DFT results

Calculations on Fe2S3 in C2/m with DFT-PBEsol yield a shortest Fe–X distance (X any atom) of 2.147 Å.

Calculations on Mg3Zn3SeTe5 in P3m1, no. 156 with PET-MAD-S 1.6 (machine-learned potential) yield a min. optical phonon freq. at Γ (imag. as negative) of 24.07 1/cm.

With PBEsol+DMFT, we obtain for NiSc2S4 in Fd-3m, no. 227 (remark: not the ground state) a maximum long-time d-shell magnetic moment in the paramagnetic phase of 0.893 Bohr magnetons, an instantaneous d-shell moment (maximum over sites) of 1.243 Bohr magnetons and a mass enhancement m*/m of 2.179.

With DFT (LDA), we obtain for LaYNi4Ga2 in P-6m2 (+1.2% biaxial strain in the (0001) plane) a theoretical band gap of 0.0 eV.

Calculations on ScB3N4 in Amm2, no. 38 with DFT-PBEsol yield a formation enthalpy of -0.9 eV/atom.

With SevenNet-l3i5 (machine-learned potential), we obtain for Ir3Pt9Al4 in Amm2, no. 38 (remark: without LO-TO splitting) a highest optical phonon frequency at Γ of 348 1/cm.

With MACE-MPA-0 (machine-learned potential), we obtain for Ta3Co in Cmmm, no. 65 (under 8 GPa pressure) a volume per atom of 16 Å3/atom.

Calculations on Mg4ZnSSe4 in P1 with BLYP yield a conduction-band effective mass of 0.20 m_0.

With DFT-r2SCAN, we obtain for RhIn2 in Fm-3m, no. 225 an elastic stiffness coefficient c44 of 31.68 GPa, a ν (Hill average) of 0.366 and a longitudinal sound velocity v_l (polycrystalline) of 4.132 km s⁻¹.

With DFT-PBEsol, we obtain for 2H-AgGaO2 in P63/mmc a min. optical phonon freq. at Γ (imag. as negative) of 39.63 1/cm.

Calculations on MgRuPtIn in P4/mmm, no. 123 with DFT-r2SCAN yield a DOS near E_F (about ±0.4 eV) of 0.688 states/eV per atom.

Calculations on K2TeF2Cl4 in I4/mmm, no. 139 with SevenNet-l3i5 (machine-learned potential) yield a min. optical phonon freq. at Γ (imag. as negative) of -52.50 1/cm.

With PET-OMAD-S (machine-learned potential), we obtain for Hg4Zn3Te7 in R3m, no. 160 (R3m ordered phase, 43% dissimilar pairs) a total energy minus that of the R3m configuration in which 29% of pairs are unlike of -0.046 meV/atom.

With DFT-HSE06, we obtain for Fe5Co2Pt in R3m, no. 160 ((0001)-plane biaxial strain: +4.5%) a theoretical band gap of 0.0 eV.

With LAK, we obtain for Ta2Co3Cu in R-3m, no. 166 (remark: doubtful: it includes the strain energy of another functional's geometry) a formation enthalpy of 0.2 eV/atom.

With GLLB-SC, we obtain for 2H-tin(IV) sulfide in P-3m1, no. 164 (sheared by +2.4% between the [1-100] and [11-20] axes) (remark: doubtful) a directionally averaged hole effective mass (harmonic mean) of 0.628 m_0.

Calculations on β-mercuric sulfide in F-43m, no. 216 (-1.2% uniaxial deformation along [111]) with DFT-HSE06 yield a theoretical band gap of 0.4 eV. When HgS (F-43m) is measured, the optical gap is 0.54 eV (film, absorption edge from transmission and reflection).

With HSE12s, we obtain for Sr2CaRuO6 in I4/m (-1.6% biaxial strain in the (001) plane) (remark: doubtful) a theoretical band gap of 1.0 eV.

With HSE06+D3, we obtain for C12H24N2Te2 in P-1 (remark: doubtful) a directionally averaged hole effective mass (harmonic mean) of 2.539 m_0.

Calculations on ScTaS4 in P2/m, no. 10 ((100)-plane biaxial strain: +1.6%) with rVV10 yield an energy relative to the unstrained structure of 5.128 meV/atom and a mean in-plane normal stress in the tension-positive convention of 2.334 GPa.

Calculations on Ca4NiSe6 in R-3c, no. 167 with SCAN+rVV10 yield a volume per atom of 24 Å3/atom.

Calculations on MoPd7Pt in Imm2, no. 44 with DFT-r2SCAN yield a DOS near E_F (about ±0.2 eV) of 0.827 states/eV per atom.

Calculations on C6N6O3 in P2_1, no. 4 ((001)-plane biaxial strain: +2.25%) with HSE06+D3(BJ) yield a theoretical minimum direct band gap of 3.951 eV.

With MACE-MPA-0 (machine-learned potential), we obtain for CaBiTe2Br in C2/m a volume per atom of 39 Å3/atom.

With PBEsol+DMFT, we obtain for Mn2GaS4 in Fd-3m, no. 227 (remark: not the ground state) a theoretical band gap of 0.0 eV.

Calculations on MgTaCo4Ga2 in P4/mmm with optB88-vdW yield a DOS near E_F (about ±0.2 eV) of 0.642 states/eV per atom, an electron spin polarization in an energy window around E_F of 44.01 % and a maximum site-projected spin moment of 0.292 Bohr magnetons.

Calculations on RePd6Au2 in C2/m, no. 12 with MACE-MPA-0 (machine-learned potential) yield a volume per atom of 16 Å3/atom.

Calculations on CaCo2Pb2 in I4/mmm, no. 139 with HISS+SOC (remark: doubtful: the cells may be in different spin or electronic states, so their differences needn't come from the stated change) yield a volume per atom of 23 Å3/atom.

With PET-MAD-S 1.6 (machine-learned potential), we obtain for Ga8Si3GeO4 in C2, no. 5 ((100)-plane biaxial strain: +1.5%) an energy relative to the unstrained structure of 2.515 meV/atom and a mean in-plane normal stress in the tension-positive convention of 1.588 GPa.

Calculations on YbAu2 in P6/mmm, no. 191 with OFR2 yield a DOS near E_F (about ±0.2 eV) of 0.256 states/eV per atom and an average v_F of 9.457 10⁵ m/s.

With mBEEF, we obtain for Ti5Ga2N3 in R-3m (at 4 GPa) a DOS near E_F (about ±0.2 eV) of 0.492 states/eV per atom.

With DFT-PBEsol, we obtain for CaAu2GeS2Se2 in P2_12_12, no. 18 a theoretical minimum direct band gap of 0.847 eV.